DFT results

[SevenNet-0+D3(BJ) (machine-learned potential)] ordered In0.6Ga0.4Sb (space group C2, monoclinic): polycrystalline shear modulus in the Voigt-Reuss-Hill approximation = 12.17 GPa, isotropic Young's modulus in the Voigt–Reuss–Hill (VRH) scheme = 33.29 GPa, ν_H = 0.367, empirically estimated Vickers hardness = 1.838 GPa, v_L (polycrystal) = 3.223 km s⁻¹, transverse elastic wave velocity in the polycrystal = 1.475 km s⁻¹
[EAM (force field)] Co (space group Fm-3m): polycrystalline shear modulus in the Voigt-Reuss-Hill approximation = 83.96 GPa, isotropic Young's modulus in the Voigt–Reuss–Hill (VRH) scheme = 220.5 GPa, stiffness matrix element C11 = 273.0 GPa, stiffness matrix element C12 = 158.9 GPa, stiffness matrix element C44 = 108.8 GPa, ν_H = 0.313 [measured: Young's modulus = 199.7 GPa (β (fcc), 298 K), C11 = 225 GPa (298 K), C12 = 160 GPa (298 K), C44 = 92 GPa (298 K), Poisson's ratio = 0.337 (β (fcc), 298 K); Co (P63/mmc): shear modulus = 76.532 GPa]
[optB88-vdW] Cl6NiRb2Zn (space group P-3m1, trigonal): polycrystalline shear modulus in the Voigt-Reuss-Hill approximation = 7.76 GPa, isotropic Young's modulus in the Voigt–Reuss–Hill (VRH) scheme = 20.97 GPa, maximum local spin moment = 1.432 μB, enthalpy of mixing ΔH_mix from the P63/mmc end members RbNiCl3 and RbZnCl3 = 1.135 meV per atom, ν_H = 0.351
[DFT (LDA)] ordered ZnSe0.5S0.5 (space group P-4m2, tetragonal): polycrystalline shear modulus in the Voigt-Reuss-Hill approximation = 34.05 GPa, isotropic Young's modulus in the Voigt–Reuss–Hill (VRH) scheme = 89.27 GPa, stiffness matrix element C11 = 133.3 GPa, stiffness matrix element C12 = 38.36 GPa, stiffness matrix element C13 = 64.52 GPa, stiffness matrix element C33 = 106.8 GPa
[rev-vdW-DF2] ordered W0.5Mo0.5SSe (space group P-6m2, hexagonal): polycrystalline shear modulus in the Voigt-Reuss-Hill approximation = 39.63 GPa, isotropic Young's modulus in the Voigt–Reuss–Hill (VRH) scheme = 95.70 GPa, stiffness matrix element C11 = 208.9 GPa, stiffness matrix element C12 = 46.18 GPa
[PET-OMAD-S (machine-learned potential)] As2Ga5InP4 (space group P1, triclinic): polycrystalline shear modulus in the Voigt-Reuss-Hill approximation = 38.69 GPa, isotropic Young's modulus in the Voigt–Reuss–Hill (VRH) scheme = 98.04 GPa, maximum zone-centre vibrational frequency of the computational cell = 366.8 cm-1, enthalpy of mixing ΔH_mix from the Cmc21 end members Ga3AsP2 and In3AsP2 = 6.147 meV per atom, ν_H = 0.267, empirically estimated Vickers hardness = 5.841 GPa
[PET-MAD-S 1.6 (machine-learned potential)] AlCuTi2 (space group P4/mmm, tetragonal): polycrystalline shear modulus in the Voigt-Reuss-Hill approximation = 62.42 GPa, isotropic Young's modulus in the Voigt–Reuss–Hill (VRH) scheme = 159.1 GPa, stiffness matrix element C11 = 179.5 GPa, stiffness matrix element C12 = 73.68 GPa, stiffness matrix element C13 = 92.97 GPa, stiffness matrix element C33 = 183.1 GPa
[PET-OMat-S (machine-learned potential)] Al2NP (space group R-3m, rhombohedral): polycrystalline shear modulus in the Voigt-Reuss-Hill approximation = 53.73 GPa, isotropic Young's modulus in the Voigt–Reuss–Hill (VRH) scheme = 143.7 GPa, stiffness matrix element C11 = 189.5 GPa, stiffness matrix element C12 = 116.5 GPa, stiffness matrix element C13 = 109.6 GPa, stiffness matrix element C33 = 291.2 GPa
[PET-OMat-S (machine-learned potential)] CoFe2Mn (space group P3m1, trigonal): polycrystalline shear modulus in the Voigt-Reuss-Hill approximation = 129.2 GPa, isotropic Young's modulus in the Voigt–Reuss–Hill (VRH) scheme = 288.1 GPa, stiffness matrix element C11 = 294.9 GPa, stiffness matrix element C12 = 32.37 GPa, stiffness matrix element C13 = 26.55 GPa, stiffness matrix element C33 = 368.0 GPa
[MACE-MPA-0 (machine-learned potential)] Co2Ni2Cu (space group Immm): polycrystalline shear modulus in the Voigt-Reuss-Hill approximation = 91.75 GPa, isotropic Young's modulus in the Voigt–Reuss–Hill (VRH) scheme = 236.7 GPa
[PET-OMAD-S (machine-learned potential)] Ge2Si9Sn (space group Cm, monoclinic): polycrystalline shear modulus in the Voigt-Reuss-Hill approximation = 43.12 GPa, isotropic Young's modulus in the Voigt–Reuss–Hill (VRH) scheme = 109.2 GPa, ν_H = 0.266, empirically estimated Vickers hardness = 6.510 GPa, v_L (polycrystal) = 6.370 km s⁻¹, transverse elastic wave velocity in the polycrystal = 3.596 km s⁻¹
[PET-OMAD-S (machine-learned potential)] ordered In0.4Ga0.4Al0.2As (space group R3m, rhombohedral): polycrystalline shear modulus in the Voigt-Reuss-Hill approximation = 30.04 GPa, isotropic Young's modulus in the Voigt–Reuss–Hill (VRH) scheme = 77.04 GPa, stiffness matrix element C11 = 104.5 GPa, stiffness matrix element C12 = 38.66 GPa, stiffness matrix element C13 = 31.92 GPa, stiffness matrix element C33 = 117.1 GPa
[PET-OMAD-S (machine-learned potential)] GaLiSSe (space group Cm, monoclinic): polycrystalline shear modulus in the Voigt-Reuss-Hill approximation = 15.91 GPa, isotropic Young's modulus in the Voigt–Reuss–Hill (VRH) scheme = 41.88 GPa, maximum zone-centre vibrational frequency of the computational cell = 492.3 cm-1, enthalpy of mixing ΔH_mix from the R3m end members LiGaS2 and LiGaSe2 = 4.695 meV per atom, ν_H = 0.316, v_L (polycrystal) = 4.016 km s⁻¹
[DFT-PBEsol] ordered Cs0.5K0.5F (space group P4/mmm, tetragonal): polycrystalline shear modulus in the Voigt-Reuss-Hill approximation = 12.92 GPa, isotropic Young's modulus in the Voigt–Reuss–Hill (VRH) scheme = 33.63 GPa, stiffness matrix element C11 = 44.88 GPa, stiffness matrix element C12 = 25.35 GPa, stiffness matrix element C13 = 14.26 GPa
[PET-MAD-S 1.6 (machine-learned potential)] cubic gallium(III) phosphide: polycrystalline shear modulus in the Voigt-Reuss-Hill approximation = 49.65 GPa, isotropic Young's modulus in the Voigt–Reuss–Hill (VRH) scheme = 122.8 GPa, stiffness matrix element C11 = 122.7 GPa, stiffness matrix element C12 = 55.45 GPa, stiffness matrix element C44 = 64.45 GPa, ν_H = 0.237 [measured: shear modulus = 56.5 GPa, Young's modulus = 142.9 GPa (zincblende, isotropic polycrystal average), C11 = 141.2 GPa (single crystal, 300 K), C12 = 62.5 GPa (cubic, single crystal), C44 = 70.33 GPa (single crystal, 300 K), Poisson's ratio = 0.305 (298 K)]
[MACE-MPA-0 (machine-learned potential)] GeSi3Sn2 (space group Imm2, orthorhombic): polycrystalline shear modulus in the Voigt-Reuss-Hill approximation = 26.70 GPa, isotropic Young's modulus in the Voigt–Reuss–Hill (VRH) scheme = 70.59 GPa, ν_H = 0.322, empirically estimated Vickers hardness = 4.032 GPa, v_L (polycrystal) = 4.863 km s⁻¹, transverse elastic wave velocity in the polycrystal = 2.493 km s⁻¹
[PET-OMat-S (machine-learned potential)] ordered MgSi0.75Ge0.25N2 (space group P1, triclinic): polycrystalline shear modulus in the Voigt-Reuss-Hill approximation = 101.4 GPa, isotropic Young's modulus in the Voigt–Reuss–Hill (VRH) scheme = 251.9 GPa, maximum zone-centre vibrational frequency of the computational cell = 900.5 cm-1, enthalpy of mixing ΔH_mix from the Pna21 end members MgGeN2 and MgSiN2 = 4.116 meV per atom, ν_H = 0.242, v_L (polycrystal) = 9.352 km s⁻¹
[DFT-PBEsol] ordered Si0.375Ge0.625 (space group P-43m, cubic): polycrystalline shear modulus in the Voigt-Reuss-Hill approximation = 55.04 GPa, isotropic Young's modulus in the Voigt–Reuss–Hill (VRH) scheme = 133.6 GPa, ν_H = 0.213, empirically estimated Vickers hardness = 8.311 GPa, v_L (polycrystal) = 5.931 km s⁻¹, transverse elastic wave velocity in the polycrystal = 3.580 km s⁻¹
[SevenNet-l3i5 (machine-learned potential)] Ga2InO6Sc (space group P-3m1, trigonal): polycrystalline shear modulus in the Voigt-Reuss-Hill approximation = 74.48 GPa, isotropic Young's modulus in the Voigt–Reuss–Hill (VRH) scheme = 195.2 GPa, stiffness matrix element C11 = 259.9 GPa, stiffness matrix element C12 = 135.0 GPa, stiffness matrix element C13 = 124.9 GPa, stiffness matrix element C33 = 255.2 GPa
[PET-OMat-S (machine-learned potential)] Co2AlFe (space group P4/mmm): polycrystalline shear modulus in the Voigt-Reuss-Hill approximation = 98.98 GPa, isotropic Young's modulus in the Voigt–Reuss–Hill (VRH) scheme = 251.4 GPa, enthalpy of mixing ΔH_mix from the Pm-3m end members CoFe and CoAl = 7.745 meV per atom
[SevenNet-l3i5 (machine-learned potential)] SrInAs (space group P3m1): polycrystalline shear modulus in the Voigt-Reuss-Hill approximation = 13.11 GPa, isotropic Young's modulus in the Voigt–Reuss–Hill (VRH) scheme = 34.30 GPa, stiffness matrix element C11 = 56.83 GPa, stiffness matrix element C12 = 23.94 GPa, stiffness matrix element C13 = 20.68 GPa, stiffness matrix element C33 = 34.56 GPa
[PET-OMat-S (machine-learned potential)] ordered Sc0.5In0.25Al0.25N (space group R-3m, rhombohedral): polycrystalline shear modulus in the Voigt-Reuss-Hill approximation = 108.7 GPa, isotropic Young's modulus in the Voigt–Reuss–Hill (VRH) scheme = 275.0 GPa, stiffness matrix element C11 = 370.2 GPa, stiffness matrix element C12 = 130.1 GPa, stiffness matrix element C13 = 88.48 GPa, stiffness matrix element C33 = 401.1 GPa
[SevenNet-l3i5 (machine-learned potential)] ordered Sc0.6In0.4N (space group I4/mmm, tetragonal): polycrystalline shear modulus in the Voigt-Reuss-Hill approximation = 108.0 GPa, isotropic Young's modulus in the Voigt–Reuss–Hill (VRH) scheme = 272.6 GPa, stiffness matrix element C11 = 340.4 GPa, stiffness matrix element C12 = 103.3 GPa, stiffness matrix element C13 = 125.1 GPa, stiffness matrix element C33 = 327.1 GPa
[DFT-PBEsol] Ge3Si3N8 (space group P31c): polycrystalline shear modulus in the Voigt-Reuss-Hill approximation = 110.1 GPa, isotropic Young's modulus in the Voigt–Reuss–Hill (VRH) scheme = 279.2 GPa, stiffness matrix element C11 = 345.3 GPa, stiffness matrix element C12 = 134.7 GPa